First-principles data

Experiment gives Ba2FeWO6 (Fm-3m) a volume of 13.46 Å³/atom (diffraction). double perovskite Ba2FeWO6 (Fm-3m) was studied in PBEsol, where its volume per atom equals 13.2 Å^3/atom.
Experimentally, MgS (Fm-3m) has a volume of 17.61 Å³/atom (diffraction). wurtzite MgS (P63mc) was studied in PET-OMAD-S (machine-learned potential), where its volume per atom equals 22.5 Å^3/atom.
When Li2S (Fm-3m) at ambient pressure is measured, the volume is 15.62 Å³/atom (diffraction). cubic Li2S (Fm-3m) (at a pressure of 4 GPa) was studied in r²SCAN+rVV10, where its volume per atom equals 14.1 Å^3/atom.
rhombohedral SrGa2HfO6 (R32) was studied in SevenNet-0 (machine-learned potential), where its volume per atom equals 11.5 Å^3/atom.
orthorhombic W3O8 (Cmmm) (biaxially strained by +0.75% in the (001) plane) was studied in AM05, where its volume per atom equals 11.6 Å^3/atom.
trigonal CoCuAl3 (P3m1) was studied in EAM (force field), where its volume per atom equals 15.7 Å^3/atom.
Within rev-vdW-DF2, monoclinic AsSbSeTe2 (Cm) is found to have a volume per atom of 29.5 Å^3/atom.
Within r2SCAN, tetragonal Hf2NbN3 (I4/mmm) is found to have a volume per atom of 11.3 Å^3/atom.
rhombohedral Hg2AsBr (R-3m) was studied in PBE+D3(BJ), where its volume per atom equals 25.4 Å^3/atom.
Experimentally, unstrained AgCl (Fm-3m) has a volume of 21.33 Å³/atom (diffraction). rock salt AgCl (Fm-3m) (biaxially strained by -3% in the (110) plane) was studied in PBEsol, where its volume per atom equals 19.9 Å^3/atom.
As measured, FeGa3 (P42/mnm) has a volume of 16.12 Å³/atom (diffraction). tetragonal FeGa3 (P42/mnm) was studied in PET-MAD-S 1.6+D3(BJ) (machine-learned potential), where its volume per atom equals 15.3 Å^3/atom.
Within PBE, trigonal Sn2GeS3 (P-3m1) is found to have a volume per atom of 23.3 Å^3/atom.